trigonal tellurium (space group P3221), -0.8% (0001) biaxial strain by rev-vdW-DF2 (remark: without LO-TO splitting) → top optical phonon 124 cm-1; vs observed: unstrained Te (hexagonal (trigonal) tellurium, P3121): highest zone-centre phonon = 141.1 cm⁻¹ (Raman)
VN (vanadium nitride) (space group Fm-3m) by CHGNet 0.3.0 (machine-learned potential) (remark: without LO-TO splitting) → top optical phonon 213 cm-1
ordered InSe0.25S0.75 (space group Pm) by DFT-r2SCAN (remark: without LO-TO splitting) → top optical phonon 326 cm-1
Ta-Nb-Ru-Pt compound TaNbRu5Pt (space group Pmm2) by PET-OMat-S (machine-learned potential) (remark: without LO-TO splitting) → top optical phonon 198 cm-1
orthorhombic barium titanate, +1.5% (010) biaxial strain, out-of-plane dimension fixed by DFT-PBEsol (remark: without LO-TO splitting) → top optical phonon 529 cm-1; vs observed: unstrained BaTiO3 (Amm2): highest zone-centre phonon = 532 cm⁻¹ (Raman scattering)
CdGeTi2O6 (space group R3) by DFT-PBE (remark: without LO-TO splitting) → top optical phonon 669 cm-1
ordered Ge0.9Si0.1 (space group I-4m2), +1.2% shear deformation between [001] and [100] by PET-MAD-S 1.6 (machine-learned potential) (remark: without LO-TO splitting) → top optical phonon 384 cm-1
wurtzite boron phosphide by DFT-PBEsol (remark: without LO-TO splitting) → top optical phonon 807 cm-1; vs observed: BP (zinc blende, F-43m): highest zone-centre phonon = 794 cm⁻¹ (300 K, Raman scattering)
rock-salt rubidium bromide (space group Fm-3m) by DFT-PBEsol (remark: without LO-TO splitting) → top optical phonon 86 cm-1; vs observed: RbBr (Fm-3m): highest zone-centre phonon = 88 cm⁻¹ (film, far-infrared transmission)
Li3PS4 (lithium thiophosphate) (space group I-42m), under 2.5 GPa by DFT-PBEsol (remark: without LO-TO splitting) → top optical phonon 543 cm-1
Sc-Hf-Al compound Sc2Hf2Al3 (space group P6/mmm) by PET-MAD-S 1.6 (machine-learned potential) (remark: without LO-TO splitting) → top optical phonon 394 cm-1
cubic rubidium cadmium fluoride (space group Pm-3m), +1.5% shear deformation between [001] and [110] by DFT-PBEsol (remark: without LO-TO splitting) → top optical phonon 420 cm-1